Simulation summary

DFT (PBEsol) predicts that Fe2PtNi2 (R-3m) has a net magnetic moment μ of 1.39 μB per atom. WC predicts that monoclinic GaFeCs2S4 (C2, no. 5) (-1.5% biaxial strain in the (001) plane) has a net magnetic moment μ of 0.00 μB per atom. DFT (PBE) predicts that cubic TiCo (Pm-3m, no. 221) has a net magnetic moment μ of 0.42 μB per atom. DFT (PBE) gives CoNi7Al8 (Pmmm) (-1% biaxial strain in the (001) plane) a net magnetic moment μ of 0.04 μB per atom. revTPSS predicts that rutile VO2 (P42/mnm) (+2.25% shear strain between [001] and [110]) has a net magnetic moment μ of 0.33 μB per atom. DFT (PBE) gives CaCu5-type lanthanum pentanickel (P6/mmm, no. 191) (-0.8% biaxial strain in the (0001) plane) a net magnetic moment μ of 0.22 μB per atom. LDA+U gives rhombohedral Ti2SrB2O7 (R32, no. 155) (+3% uniaxial strain along [11-20]) a net magnetic moment μ of 0.17 μB per atom. DFT-LDA gives cubic FePt (Pm-3m, no. 221) (on the lattice of NiFe) (remark: doubtful) a net magnetic moment μ of 1.09 μB per atom. Experiment gives unstrained FePt (P4/mmm) a saturation moment per atom of 1.7 μB (magnetization). DFT (PBEsol) gives rhombohedral Ti2Hf2N3 (R3m, no. 160) a net magnetic moment μ of 0.05 μB per atom. PBE+D3(BJ) gives hexagonal VWS2Se2 (P-6m2, no. 187) (-2% uniaxial strain along [1-100]) a net magnetic moment μ of 0.12 μB per atom. DFT (PBEsol) gives hexagonal CoTa (P-6m2, no. 187) a net magnetic moment μ of 0.37 μB per atom. DFT (r2SCAN) predicts that monoclinic CuMgO2 (Cm, no. 8) has a net magnetic moment μ of 0.25 μB per atom. DFT (PBEsol) gives monoclinic Fe3Pt (P2/m, no. 10) a net magnetic moment μ of 2.15 μB per atom. In experiments on Fe3Pt (Cu3Au type, Pm-3m), the saturation moment per atom is 2.24 μB (0 K, ordered state). DFT-LDA predicts that tetragonal TaTiO4 (P-42_1m, no. 113) (-0.75% biaxial strain in the (001) plane) has a net magnetic moment μ of 0.15 μB per atom. DFT (PBEsol) predicts that orthorhombic SnNiMn5Ge (Amm2, no. 38) has a net magnetic moment μ of 1.09 μB per atom. PBE+U predicts that rhombohedral WCr6O12 (R-3, no. 148) has a net magnetic moment μ of 0.95 μB per atom. PBE+SOC gives MnCd2Al (Fm-3m) a net magnetic moment μ of 0.89 μB per atom. DFT (PBEsol) gives orthorhombic ferric phosphate (Cmcm, no. 63) (-1% biaxial strain in the (001) plane) a net magnetic moment μ of 0.80 μB per atom. DFT (PBEsol) predicts that orthorhombic lithium manganese orthosilicate (Fmm2, no. 42) (-0.5% biaxial strain in the (100) plane) has a net magnetic moment μ of 0.00 μB per atom. DFT (PBE) gives MnFe2Co (C2/m) (-3.6% uniaxial strain along [100], other dimensions held) a net magnetic moment μ of 1.99 μB per atom. DFT (r2SCAN) gives cubic SnCo (Pm-3m, no. 221) a net magnetic moment μ of 0.50 μB per atom. DFT (r2SCAN) gives FeAu2F8 (P21/c) a net magnetic moment μ of 0.36 μB per atom. HSE03 gives tetragonal Bi2MnCa (P4/nmm, no. 129) a net magnetic moment μ of 0.00 μB per atom. DFT (PBEsol) gives rhombohedral ZrCrCN (R3m, no. 160) (remark: not the ground state) a net magnetic moment μ of 0.54 μB per atom. DFT-LDA gives monoclinic VTiO4 (Pc, no. 7) a net magnetic moment μ of 0.17 μB per atom. DFT (r2SCAN) predicts that tetragonal Ru2CaSrO6 (I-42m, no. 121) (-1.6% biaxial strain in the (001) plane) has a net magnetic moment μ of 0.40 μB per atom. DFT-LDA predicts that Co2Ag3Cu11 (P3m1) (-2.4% uniaxial strain along [0001], other dimensions held) has a net magnetic moment μ of 0.18 μB per atom. PBE+rVV10L gives orthorhombic VHf3CN3 (Amm2, no. 38) (+3% shear strain between [010] and [001]) a net magnetic moment μ of 0.12 μB per atom. DFT (PBE) predicts that HgMnSSe (P3m1) (on the lattice of HgZnSSe) has a net magnetic moment μ of 1.24 μB per atom. PW91 gives rhombohedral IrFe2OsTa4 (R-3m, no. 166) (-3.6% uniaxial strain along [0001]) a net magnetic moment μ of 0.45 μB per atom. r2SCAN+rVV10 predicts that rhombohedral cobalt aluminide (R-3m, no. 166) has a net magnetic moment μ of 0.84 μB per atom. DFT (PBE) predicts that MnFeGe2 (P6/mmm) has a net magnetic moment μ of 0.73 μB per atom.